Calculated properties

Ga$_2$AlP$_2$As in P3m1, $\mathrm{Ge_{P}}$ (next to 3 Al and 1 Ga), sublattice concentration 1/8 by SCAN (remark: doubtful) => net magnetic moment of the simulation cell (spin only) 0.110 μ_B, maximum spin magnetic moment on a single atom 0.011 μ_B
AuAlSn2 in P-3m1 by PBEsol => mean atomic volume 22.7 Å^3/atom
LiNa3O2 in Ibam by PBEsol (remark: doubtful: it includes the strain energy of another functional's geometry) => E$_f$ -1.16 eV/atom
titanium orthosilicate in F$\bar{4}$3m, $\mathrm{Si_{Ti}}^{0}$, pure-element reservoirs, 24-atom supercell by MACE-MPA-0 (machine-learned potential) => formation enthalpy 1.07 eV
WTi3C4 in R-3m, neutral C vacancy (next to 3 Ti and 3 W), 32-atom cell, from the pure elements by PBEsol => formation enthalpy 0.11 eV
TiGe$_2$O$_6$ in C2, (001) surface, 17.6 Å thin film by HSE06 => theoretical direct band gap 5.694 eV
niobium oxydiiodide in C2, nanosheet, 1-layer-thick film by HSE06@PBE => theoretical band gap 1.64 eV [experiment: NbOI2 (C2): optical gap = 1.74 eV (nanostructure, 100 nm, optical absorption)]
WMn$_2$B$_4$ in Immm, (010) surface, 7.7 Å thin film by PBE => specific surface energy 3.21 J m-2
zirconium(IV) sulfide in P$\bar{3}$m1, nanosheet, 5L by LDA => ionisation energy 6.34 eV [experiment: ZrS2 (P-3m1): ionisation energy = 6.9 eV (single crystal, (001) face, photoemission threshold)]
NbWS$_3$Te in P3m1, $\mathrm{Bi_{Te}}$, 1 in every 4, with +0.8% equibiaxial strain parallel to (0001) in the ordered crystal's frame by MACE-MPA-0 (machine-learned potential) (remark: doubtful: it includes the strain energy of another functional's geometry) => energy of substitution 0.74 eV
TiNbRu4Al2 in P4/mmm, Hg substituting for Al (site 2 of 2), 1 in 8 by PBE (remark: doubtful) => electronic DOS in a window of about ±0.4 eV centered on the Fermi energy 0.508 states/eV per atom
SnGe in P6$_3$mc by LDA (remark: doubtful) => electronic DOS in a window of about ±0.2 eV centered on the Fermi energy 0.041 states/eV per atom
BiSb$_3$S$_3$Te$_3$, nanosheet by HSE06 => theoretical largest spacing between adjacent energy levels near the Fermi level 1.134 eV, theoretical energy gap between occupied and unoccupied states 1.134 eV
RbTlSnF$_6$ in P3m1, (11$\bar{2}$0) surface, 6.2 Å thin film by HSE06 => theoretical direct band gap 6.190 eV
ZnCdSi$_2$Bi$_4$ in I$\bar{4}$ by SevenNet-0 (machine-learned potential) => mean atomic volume 33.2 Å^3/atom
perovskite calcium manganate in Pnma, (100) surface, 8.0 Å thin film by r2SCAN (remark: not the ground state) => magnetic moment 0.60 Bohr magnetons per atom
InGa$_3$AlBP$_6$ in P1 by HSE06@PBE => theoretical largest spacing between adjacent energy levels near the Fermi level 1.913 eV, theoretical energy gap between occupied and unoccupied states 1.913 eV
HfSnO4 in P21/c, (010) surface, 9.6 Å film by HSE06@PBE => theoretical direct band gap 4.108 eV
δ-GaSe in P63mc, sheet, 2 layers by GLLB-SC => orientationally averaged effective hole mass (harmonic average) 2.687 m_0
stishovite (SiO2) in P42/mnm, (110) surface, 8.8 Å film by PBE+D3(BJ) => theoretical band gap 3.52 eV [experiment: bulk SiO2 (P42/mnm): optical gap = 8.75 eV (single crystal, 290 K, optical absorption threshold)]
SnSi$_5$C$_6$ in P3m1, $\mathrm{B_{C}}$ (site 6 of 6), sublattice concentration 1/24 by r2SCAN (remark: doubtful) => net magnetic moment of the simulation cell (spin only) 0.250 μ_B, maximum spin magnetic moment on a single atom 0.039 μ_B
marcasite-type FeSe2 in Pnnm, (010) surface, 14.5 Å film by PBE (remark: doubtful) => ionisation energy 4.91 eV
Fe$_3$Sn in Fm$\bar{3}$m, (110) surface, 6.3 Å thin film by PBEsol => mean NN distance 2.528 Å, separation of the film's two opposite outermost atomic planes 4.768 Å, minimum interatomic distance 2.480 Å
HfZr$_3$ in P6$_3$/mmc, (0001) surface, 10.2 Å thin film by PBE (remark: doubtful: it includes the strain energy of another functional's geometry) => specific surface energy 1.67 J m-2